Simulation summary

Experiment gives HoTe (Fm-3m) a volume of 27.98 Å³/atom (diffraction). r²SCAN+rVV10 predicts that rock-salt HoTe (No. 225) has a V/N of 28 Å^3/atom.
r²SCAN gives TaAgCs₂Se₄ (No. 70) a V/N of 36 Å^3/atom.
r²SCANh gives Zn₂₄Mg₇PbO₃₂ (No. 1) a V/N of 12 Å^3/atom.
r²SCAN predicts that W₂HfO₈ (No. 15) has a V/N of 13 Å^3/atom.
HSEsol predicts that Sn₁₆Zn₁₅PtSb₃₂ (No. 81) has a V/N of 31 Å^3/atom.
r²SCAN gives beta-Mn-type Al₂Mo₃C a V/N of 13 Å^3/atom.
r²SCAN gives TaZr₇N₈ (No. 225) a V/N of 12 Å^3/atom.
r²SCAN predicts that U₈Ge₂₃ (No. 123) (NSP calculation) has a V/N of 19 Å^3/atom.
r²SCAN+rVV10 predicts that Tl₃Te₂S₄ (No. 15) has a V/N of 28 Å^3/atom.
r²SCAN+U gives Ca₃CuNi₄S₈O₃₂ (No. 2) a V/N of 12 Å^3/atom.
r²SCAN predicts that Al₂GaP₃ (No. 31) has a V/N of 20 Å^3/atom.
vdW-DF3-opt2 predicts that CsSbCl₄ (No. 2) has a V/N of 32 Å^3/atom.